First-principles data

orthorhombic Si₂GeO₆ (space group C222), (001)-plane biaxial strain: +3%, cell clamped out of plane by PBE => conduction-band effective mass 0.52 m_e
MnSiN2 (space group Pna21), +1.5% shear strain between [100] and [001] by PBE => maximum spin magnetic moment on a single atom 3.630 Bohr magnetons, strain energy per atom 0.528 meV per atom, tangential stress 1.077 GPa
rhombohedral FePd (space group R3̄m), (101̄0)-plane biaxial strain: -3%, cell clamped out of plane by PET-OMat-S (machine-learned potential) => strain energy per atom 24.83 meV per atom, average in-plane stress (σxx + σyy)/2 (tensile > 0) -3.695 GPa
monoclinic Ir₂PtNiSi₄ (space group Pm), (001)-plane biaxial strain: -1% by PBE => density of states N(E) averaged over approximately EF ± 0.2 eV 0.198 states/eV per atom
VZrS2Se2 (space group P-3m1) by PBE+D3(BJ) => density of states N(E) averaged over approximately EF ± 0.2 eV 0.422 states/eV per atom, near-EF spin polarization 63.22 %, maximum spin magnetic moment on a single atom 1.192 Bohr magnetons
cubic ordered Ba₀.₅Sr₀.₅TiO₃ (space group Fm3̄m) by LDA => conduction-band effective mass 0.55 m_e
hexagonal Rb₃Cl₂Br (space group P6̄m2), -1.2% [0001] uniaxial strain by PBE => strain energy per atom 0.498 meV per atom, uniaxial stress (tension positive) -0.307 GPa
Hf3Zr2S10 (space group C2/m), -1% uniaxial strain along [010] by PBE+D3(BJ) => atomic volume 21 Å³/atom
tetragonal Na₂SrSiS₄ (space group P4̄2c) by HSE06@PBE => theoretical bandgap 3.2 eV; vs experimental value: Na2SrSiS4 (trigonal): band gap = 3.87 eV
orthorhombic ordered MoS₁.₅Te₀.₅ (space group Imm2) by r2SCAN+rVV10 (remark: doubtful: it includes the strain energy of another functional's geometry) => enthalpy of formation -0.8 eV per atom
TiNbCu3 (space group I4mm), +1.5% shear strain between [110] and [001] by PBEsol => magnetic moment per atom 0.0 μB per atom
hexagonal MgY₂Te₄ (space group P6̄m2) by PBE => conduction-band effective mass 1.05 m_e
monoclinic ordered NbAs₀.₂₅P₀.₇₅ (space group C2) by PET-OMAD-S (machine-learned potential) => lowest zone-centre optic mode frequency (negative when imaginary) 129.5 cm⁻¹
InAlN2 (space group C2) by PBEsol => atomic volume 12 Å³/atom
GeSi11C2 (space group R3m), -2.4% biaxial strain in the (0001) plane by PBEsol => (0001) out-of-plane strain 1.342 %
trigonal Hf₃MoNb₂N₆ (space group P3̄m1) by PBEsol => enthalpy of formation -1.4 eV per atom
rhombohedral MgBr₂ (space group R3̄m), same cell size and shape as MgCl₂ by LDA => theoretical smallest direct gap 4.494 eV; vs experimental value: unstrained MgBr2 (P-3m1): band gap = 8.2 eV
cubic PbVO₃ (space group Pm3̄m), same cell size and shape as PbSbO₃ by PBE => ⟨dNN⟩ 2.287 angstrom, average distance from the V site to its 6 nearest neighbors 2.112 angstrom
monoclinic ordered PdGe₀.₂₅Si₀.₇₅ (space group Pm) by r2SCAN+rVV10 (remark: doubtful: it includes the strain energy of another functional's geometry) => enthalpy of formation -0.5 eV per atom
monoclinic K₂Y₂S₃O (space group Pm) by MS2 => enthalpy of formation -2.2 eV per atom
tetragonal SrTiO₃ (space group P4mm) by PBEsol => atomic volume 12 Å³/atom; vs experimental value: SrTiO3 (Pm-3m): volume = 11.91 Å³/atom (diffraction)
tetragonal ordered Hg₀.₅Zn₀.₅Te (space group P4̄m2), (110)-plane biaxial strain: -3% by PET-OMat-S (machine-learned potential) => strain energy per atom 8.925 meV per atom, average in-plane stress (σxx + σyy)/2 (tensile > 0) -1.490 GPa
AuAlCl4 (space group C2/m) by PBE+D3(BJ) => cell parameter a 11.64 angstrom, b lattice parameter 3.451 angstrom, lattice parameter c 7.057 angstrom, crystallographic density Dx 4.379 g/cm3, ⟨dNN⟩ 2.393 angstrom, lattice angle β of the conventional cell 101.9 °
monoclinic ordered GeS₀.₂₅Se₀.₅Te₀.₂₅ (space group Pm), -1% [010] uniaxial strain by r2SCAN+rVV10 => theoretical smallest direct gap 0.869 eV
tetragonal CoO (space group I4̄m2), under +1.2% shear between [110] and [001] by LDA+U => magnetic moment per atom 0.0 μB per atom
Sn2SSe (space group R-3m) by PET-OMat-S (machine-learned potential) => atomic volume 26 Å³/atom
WSTe (space group P-3m1), -2.25% biaxial strain in the (0001) plane, other dimensions held by LDA => theoretical smallest direct gap 1.433 eV
monoclinic Ir₃NiSi₄ (space group Pm) by WC (remark: doubtful: it includes the strain energy of another functional's geometry) => enthalpy of formation -0.7 eV per atom
Sr2TiNbO6 (space group P4/mmm) by LDA => atomic volume 12 Å³/atom
NaLaHf2O6 (space group P4/mmm), at 9 GPa by PBE (remark: doubtful) => conduction-band effective mass 1.12 m_e
WSSe (space group R3m) by r2SCAN+rVV10 => enthalpy of formation -0.8 eV per atom
Pb4C3Ge (space group Amm2) by PET-MAD-S 1.6 (machine-learned potential) => atomic volume 22 Å³/atom